Cu-Ag compound CuAg8 (I4/mmm) by r²SCAN+rVV10 (remark: doubtful) -> D(E) averaged from about 0.2 eV below to about 0.2 eV above E_F 0.240 states/eV per atom
InGa3Te2Se2 (R3m), +0.5% biaxial strain in the (0001) plane by r²SCAN+D3(BJ) -> frequency of the lowest Γ-point optical mode (negative values denote imaginary frequencies) 18.22 cm⁻¹
indium gallium telluride InGaTe (P3m1), -1% uniaxial strain along [0001] by PBEsol -> average volume per atom 26.3 Å3/atom
AuCu5Sn2 (I4/mmm) by HSE06 (remark: doubtful: it includes the strain energy of another functional's geometry) -> formation energy 0.00 eV per atom
TaNbPt3 (Cmcm) by WC -> average volume per atom 15.9 Å3/atom
Se4O9 (R-3), -3% biaxial strain in the (0001) plane by HSE06+D3(BJ) -> theoretical direct band gap 3.689 eV
Ti2Se (P63/mmc), -1.2% biaxial strain in the (0001) plane by SevenNet-l3i5 (machine-learned potential) -> E(ε) − E(0) 2.635 meV per atom, mean in-plane stress (negative in compression) -1.996 GPa
InPO4 (I41/amd) by HSE06 -> theoretical band-gap energy 5.16 eV [experiment: InPO4 (orthorhombic, Cmcm): band gap = 4.5 eV]
NiGa2Al6 (P-62m) by PET-OMat-S (machine-learned potential) -> c44 29.90 GPa, Poisson's ratio (Hill) 0.315, longitudinal sound velocity v_l (polycrystalline) 5.376 km/s, transverse sound velocity v_t of the polycrystalline aggregate 2.795 km/s, Debye temperature (elastic) 368.4 K
anti-rutile dititanium nitride by MS0 -> D(E) averaged from about 0.4 eV below to about 0.4 eV above E_F 0.471 states/eV per atom
Ni-Cu-Ga compound Ni2CuGa (I-4m2) by BEEF-vdW -> basal-plane ρλ 10.44 10⁻¹⁶ Ω m², ρλ product along [001] 6.436 10⁻¹⁶ Ω m²
Ca2Sn2AsP (P4mm) by PET-MAD-S 1.6 (machine-learned potential) -> formation energy -0.85 eV per atom
Ra3Sr3S5O (Cm) by LDA -> direction-averaged hole mass m_h (harmonic mean) 0.614 m₀
Ag-Cu compound AgCu (Pmma) by vdW-DF3-opt1 -> formation energy 0.11 eV per atom
strontium copper zinc oxide Sr2CuZnO4 (P4/mmm), on the lattice of Ba2CuZnO4 by PBEsol+DMFT -> largest local d moment surviving at long times in the paramagnet 0.774 μ_B, largest unscreened (instantaneous) d-shell local moment 0.912 μ_B
K3RbGe2As4 (Cm) by r²SCAN -> shortest bond length from Rb to its first coordination sphere 3.482 Å, longest Rb–X distance (X = first-shell neighbor) 3.650 Å
Sn2Mg2S3Se (Pmm2) by r²SCAN+SOC -> average electron effective mass 0.48 m₀
ScAgSe2 (P-3m1) by PET-OMAD-S (machine-learned potential) -> formation energy -1.10 eV per atom
calcium silver tin selenide CaAg2SnSe4 (I-4) by r²SCAN -> formation energy -0.72 eV per atom
barium gallium silicide Ba4Ga3Si5 (P3m1) by HSE06 -> theoretical band-gap energy 0.00 eV
magnesium hafnium nitride MgHfN2 (I-42d) by MS-B86bl -> theoretical direct band gap 2.886 eV
zinc blende silicon carbide by r²SCAN+D4 -> average volume per atom 10.3 Å3/atom [experiment: volume = 10.35 Å³/atom (diffraction)]
Mo-Co-Al compound MoCo4Al3 (P4/mmm) by SevenNet-0 (machine-learned potential) -> Hill shear modulus 50.43 GPa, isotropic Young's modulus in the Voigt–Reuss–Hill (VRH) scheme 139.5 GPa, c11 286.3 GPa, c12 125.9 GPa, c13 182.8 GPa, c33 232.7 GPa
CdInGaSe2Te2 (C2), -1.2% uniaxial strain along [001] by r²SCAN+SOC -> average volume per atom 31.4 Å3/atom
hafnium monoboride (P2_1/m) by WC -> D(E) averaged from about 0.4 eV below to about 0.4 eV above E_F 0.537 states/eV per atom
V-Mg compound V5Mg (Cmmm) by r²SCAN -> average volume per atom 14.3 Å3/atom
zinc indium aluminum sulfide ZnInAlS4 (I-4) by PBEsol -> average volume per atom 21.7 Å3/atom
Hg4S3Te (Amm2) by Stillinger-Weber (force field) -> Hill shear modulus 20.26 GPa, isotropic Young's modulus in the Voigt–Reuss–Hill (VRH) scheme 54.67 GPa, Poisson's ratio (Hill) 0.349, longitudinal sound velocity v_l (polycrystalline) 3.327 km/s, transverse sound velocity v_t of the polycrystalline aggregate 1.602 km/s, Debye temperature (elastic) 178.8 K
LiGaGeSeS3 (P1) by PET-OMat-S+D3(BJ) (machine-learned potential) -> formation energy -0.78 eV per atom
RbLiGeF6 (P312), on the lattice of CsLiGeF6 by HSE06 -> theoretical direct band gap 8.392 eV
InGa3P3Sb (R3m), -0.5% biaxial strain in the (0001) plane by HSE06 -> theoretical direct band gap 0.399 eV, E(ε) − E(0) 0.595 meV per atom, mean in-plane stress (negative in compression) -0.805 GPa
tantalum niobium nitride Ta3NbN4 (Pmm2) by PBEsol -> D(E) averaged from about 0.2 eV below to about 0.2 eV above E_F 0.049 states/eV per atom, Hill shear modulus 250.6 GPa, isotropic Young's modulus in the Voigt–Reuss–Hill (VRH) scheme 609.4 GPa, Poisson's ratio (Hill) 0.216, longitudinal sound velocity v_l (polycrystalline) 7.157 km/s, transverse sound velocity v_t of the polycrystalline aggregate 4.309 km/s